We ran HISS+SOC on Ru2PtNiAl4 intermetallic [P4mm, #99] (lattice fixed to that of Ru2CoNiAl4) and found that its calculated E_gap is 0.00 eV.
We ran vdW-DF on SiGe4C3 [I-42m] and found that its calculated E_gap is 0.51 eV.
We ran HSEsol on Hg8S3Se4Te [P4/mmm, #123] and found that its calculated E_gap is 0.00 eV.
When ordered Ta2Al0.5Ga0.5 [Cmmm, #65] is calculated with LAK, the calculated E_gap is 0.00 eV.
When beta-MoSi2 [P6222] (-1% uniaxial strain along [11-20]) is calculated with mTASK, the calculated E_gap is 0.23 eV.
When 2H-molybdenum ditelluride [P63/mmc, #194] is calculated with HSE06 hybrid DFT, the calculated E_gap is 1.17 eV. As measured, it has a band gap of 0.88 eV (2H, 300 K, infrared measurement at ambient conditions).
We ran PBE0 on MgCdSi2As4 [I-4, #82] and found that its calculated E_gap is 2.53 eV.
When cesium thallium chloride (Cs2TlCl5) [I4mm, #107] (under uniaxial strain of +1.5% in the [110] direction) is calculated with LAK, the calculated E_gap is 2.51 eV.
When Ag2CrS2F [P-3m1] (spins parallel) is calculated with GAM, the calculated E_gap is 0.64 eV.
When ScCr4C4 [I4/m] (at 6 GPa) is calculated with MS2, the calculated E_gap is 0.00 eV.
We ran M06-2X on Ga2AlPSe3 [Cm, #8] and found that its calculated E_gap is 4.16 eV.
When palladium silver antimonide (PdAgSb4) [P4/mmm, #123] is calculated with HSE06 hybrid DFT, the calculated E_gap is 0.00 eV.
We ran HSE12 on Hf5C4O [R-3m, #166] and found that its calculated E_gap is 0.00 eV.
We ran HSE06 hybrid DFT on W4ReMo3Sn4 intermetallic [Amm2, #38] ((100) biaxial strain, ε = +0.75%) and found that its calculated E_gap is 0.00 eV.
When strontium nickel ruthenium germanide (SrNiRuGe2) [I-4m2, #119] ((100) biaxial strain, ε = +1.6%) is calculated with SCAN, the calculated E_gap is 0.00 eV.
We ran SOGGA on Pt8Li intermetallic [I4/mmm, #139] (lattice fixed to that of Pt8Cu) and found that its calculated E_gap is 0.00 eV.